Formula & Symmetry & Method & Volume [Å³/atom] & experimental value \\
\hline
spinel CdCr2O4 & Fd-3m & HSE06+D3 & 11.1 & volume 11.34 Å³/atom (diffraction) \\
lacunar spinel GaMo4S8 & No. 216 & BEEF-vdW & 18.4 & volume 17.77 Å³/atom (diffraction) \\
IrSb3 & Im-3 & BEEF-vdW & 26.4 & volume 24.73 Å³/atom (diffraction) \\
SrMgSnSe4 & No. 43 & rVV10 & 29.7 & volume 28.47 Å³/atom (293 K, diffraction) \\